As measured, MgPt3 (Pm-3m) has a formation enthalpy of -178 kJ/mol, or -0.4612 eV/atom (powder, 298 K, solution calorimetry in tin). As measured, MgPt3 (P4/mmm) has a volume of 14.00 Å³/atom (diffraction). According to PBEsol, L12 MgPt3 (compare: mixture) has a V_PBEsol of 14.94 Å³/atom and a PBEsol formation enthalpy ΔH_f at 0 K of -0.569 eV per atom. According to PBEsol, La2MgSi2 [P4/mbm] (compare: mixture) has a V_PBEsol of 24.49 Å³/atom and a PBEsol formation enthalpy ΔH_f at 0 K of -0.684 eV per atom. According to PBEsol, Pd3CuAs8 [R-3] (compare: mixture) has a V_PBEsol of 17.67 Å³/atom and a PBEsol formation enthalpy ΔH_f at 0 K of -0.246 eV per atom. At the PBEsol level, Be3ScN3 [P63/mmc] (compare: mixture) shows a V_PBEsol of 8.04 Å³/atom and a PBEsol formation enthalpy ΔH_f at 0 K of -1.345 eV per atom. According to PBEsol, HfNiAs [R3m] (compare: structure) has a V_PBEsol of 15.46 Å³/atom and a PBEsol formation enthalpy ΔH_f at 0 K of -0.795 eV per atom. Measurements on Al2O3 (R-3c) find a volume of 8.50 Å³/atom (diffraction). Measurements on Al2O3 (α, R-3c) find a formation enthalpy of -1669.8 kJ/mol (298 K). According to PBEsol, bixbyite Al2O3 [Ia-3] (compare: structure) has a V_PBEsol of 8.84 Å³/atom and a PBEsol formation enthalpy ΔH_f at 0 K of -3.060 eV per atom. According to PBEsol, TaW2Pd [P4/nmm] (compare: mixture) has a V_PBEsol of 15.83 Å³/atom and a PBEsol formation enthalpy ΔH_f at 0 K of -0.200 eV per atom. Measurements on PdSn (Pnma) find a volume of 18.74 Å³/atom (diffraction). According to PBEsol, MnP-type PdSn (compare: mixture) has a V_PBEsol of 18.96 Å³/atom and a PBEsol formation enthalpy ΔH_f at 0 K of -0.566 eV per atom. At the PBEsol level, TbFeSi [P4/nmm] (compare: mixture) (remark: 4f levels left out) shows a V_PBEsol of 17.19 Å³/atom and a PBEsol formation enthalpy ΔH_f at 0 K of -0.690 eV per atom. According to PBEsol, Cs2Ba4CuZn4Ge4Si25 [I-4] (compare: mixture) has a V_PBEsol of 21.19 Å³/atom and a PBEsol formation enthalpy ΔH_f at 0 K of -0.215 eV per atom. At the PBEsol level, Li7Hf14N18 [C2/m] (compare: mixture) shows a V_PBEsol of 10.68 Å³/atom and a PBEsol formation enthalpy ΔH_f at 0 K of -1.624 eV per atom. Experimentally, SrZn2 (Imma) has a volume of 24.28 Å³/atom (diffraction). According to PBEsol, SrZn2 [Imma] (compare: elements) has a V_PBEsol of 22.52 Å³/atom and a PBEsol formation enthalpy ΔH_f at 0 K of -0.215 eV per atom. According to PBEsol, Mg3WO6 [R-3] (compare: mixture) has a V_PBEsol of 10.91 Å³/atom and a PBEsol formation enthalpy ΔH_f at 0 K of -2.574 eV per atom. According to PBEsol, LiNiN [Pmc21] (compare: mixture) has a V_PBEsol of 10.40 Å³/atom, a PBEsol formation enthalpy ΔH_f at 0 K of -0.155 eV per atom and a largest atomic magnetic moment calculated with the PBEsol functional of 0.00 Bohr magnetons. At the PBEsol level, Fe7Co11 [Cmmm] (compare: mixture) shows a V_PBEsol of 10.86 Å³/atom, a PBEsol formation enthalpy ΔH_f at 0 K of 0.036 eV per atom and a largest atomic magnetic moment calculated with the PBEsol functional of 2.70 Bohr magnetons. According to PBEsol, ScCuSb [P3m1] (compare: mixture) has a V_PBEsol of 18.76 Å³/atom and a PBEsol formation enthalpy ΔH_f at 0 K of -0.631 eV per atom. According to PBEsol, Zr3Pt3Sb4 [I-43d] (compare: mixture) has a V_PBEsol of 20.55 Å³/atom and a PBEsol formation enthalpy ΔH_f at 0 K of -0.850 eV per atom. According to PBEsol, Y6Ni23 [Fm-3m] (compare: mixture) has a V_PBEsol of 13.49 Å³/atom, a PBEsol formation enthalpy ΔH_f at 0 K of -0.321 eV per atom and a largest atomic magnetic moment calculated with the PBEsol functional of 0.26 Bohr magnetons. At the PBEsol level, Mn3WN4 [Pmn21] (compare: mixture) shows a V_PBEsol of 9.90 Å³/atom, a PBEsol formation enthalpy ΔH_f at 0 K of -0.327 eV per atom and a largest atomic magnetic moment calculated with the PBEsol functional of 1.48 Bohr magnetons. At the PBEsol level, Ba23Sr6ZnO30 [P1] (compare: mixture) shows a V_PBEsol of 19.78 Å³/atom and a PBEsol formation enthalpy ΔH_f at 0 K of -2.577 eV per atom. As measured, Tb2FeSi2 (C2/m) has a volume of 19.24 Å³/atom (diffraction). According to PBEsol, Tb2FeSi2 [C2/m] (compare: elements) (remark: 4f levels left out) has a V_PBEsol of 18.44 Å³/atom and a PBEsol formation enthalpy ΔH_f at 0 K of -0.753 eV per atom. According to PBEsol, ScZrRuCu [P4/nmm] (compare: mixture) has a V_PBEsol of 16.64 Å³/atom and a PBEsol formation enthalpy ΔH_f at 0 K of -0.403 eV per atom. According to PBEsol, La5Ge3 [P63/mcm] (compare: mixture) has a V_PBEsol of 29.13 Å³/atom, a PBEsol formation enthalpy ΔH_f at 0 K of -0.693 eV per atom and a largest atomic magnetic moment calculated with the PBEsol functional of 0.00 Bohr magnetons. At the PBEsol level, Ca5YGe3 [Imm2] (compare: mixture) shows a V_PBEsol of 29.16 Å³/atom and a PBEsol formation enthalpy ΔH_f at 0 K of -0.604 eV per atom.